ScMnNi2P2 (space group Pmn21), +2% biaxial strain in the (001) plane by PBEsol => calculated band gap 0.00 eV
LaCrTeO6 (space group P312) by r2SCAN => largest spin moment on one atom 2.828 μB, energy relative to the P-31c order -0.288 meV/atom
AlBiFe2O6 (space group C2/m) by PBEsol (remark: not the ground state) => formation energy -1.33 eV per atom
MgSn7O8 (space group I4mm), strained +1.8% in shear between [100] and [001] by PBE+D3(BJ) => mean distance to the nearest neighbour 2.188 Å, shortest distance from Mg to its first shell of neighbours 1.984 Å, longest distance from Mg to its first shell of neighbours 1.985 Å
InS (space group P63/mmc), started as P63/mmc by PBE+D3(BJ) => volume 26.4 Å³ per atom [expt.: InS (Pnnm): volume = 23.29 Å³/atom (diffraction)]
B2NP (space group R3m) by PBE => formation energy -0.26 eV per atom
tetragonal SrTiO3, strained +3% in shear between [110] and [001] by PBEsol => mean electron effective mass 0.60 electron masses [expt.: unstrained SrTiO3 (I4/mcm): electron mass = 1.5 m_e (single crystal, quantum oscillations)]
CdNiCr3O8 (space group R-3m) by PBE+U => volume 12.8 Å³ per atom
NaLiFe2F7 (space group Imma) by PBE+U => volume 13.0 Å³ per atom
half-Heusler ScNiSb by WC => calculated smallest direct gap 1.238 eV
Fe5CoB6 (space group Amm2) by PBE => net magnetic moment 0.51 μB per atom
HfCr2N3 (space group I4/mmm), on the lattice of HfTi2N3 by r2SCAN => calculated band gap 0.00 eV